DFT results

WTe$_{2}$, freestanding sheet, two layers, turned 180°, Te over a hollow
functional: rev-vdW-DF2
cell parameter a: 3.550 angstrom
nearest-neighbor distance averaged over all atoms: 2.742 angstrom
thickness between the outermost atoms: 10.92 angstrom
center-to-center interlayer distance: 7.276 angstrom

PtSSe, freestanding sheet, two layers, turned 180°, Se over S
functional: PBE+D3(BJ)
cell parameter a: 3.619 angstrom
nearest-neighbor distance averaged over all atoms: 2.442 angstrom
thickness between the outermost atoms: 8.698 angstrom
center-to-center interlayer distance: 6.125 angstrom

Al$_{2}$SeS, freestanding sheet, two layers, parallel, Se over Al
functional: PBE+D3(BJ)
cell parameter a: 3.639 angstrom
nearest-neighbor distance averaged over all atoms: 2.385 angstrom
thickness between the outermost atoms: 12.85 angstrom
center-to-center interlayer distance: 8.024 angstrom

rhombohedral LuCsS$_{2}$ (R$\bar{3}$m)
functional: DFT-r2SCAN
cell parameter a: 4.004 angstrom
c-axis lattice parameter: 24.12 angstrom
D$_{calc}$: 5.533 g/cm^3
nearest-neighbor distance averaged over all atoms: 2.908 angstrom
mean S–neighbor distance (3 nearest neighbors): 2.722 angstrom
measured: a = 3.98, c = 23.91 Å